Formula	Space group	Method	Volume [Å³ per atom]	experiment
CaWON2	Pna21	r²SCAN	12	-
ZnAl2Zr6N9	R3m	r²SCAN	12	-
Cu3MnMg2Sb3	Imm2	r²SCAN	19	-
sillenite-type Bi12SiO20	-	HSE06	16	volume 15.63 Å³/atom (diffraction)
SnHg2Li8	R-3m	r²SCAN	18	-
SiTe2O8	P2_1	HSE06	11	-
Ca4LuO(BO3)3	Cm	r²SCAN	12	-
MgNa4N	P4/nmm	r²SCAN	25	-
TmBiO3	R-3	r²SCAN	15	-
CuZnVO5H	P2_12_12_1	r²SCAN	11	-
PtMgS3	R-3	r2SCAN+rVV10	19	-
TlTiVO5	Pnma	r2SCAN+U	13	-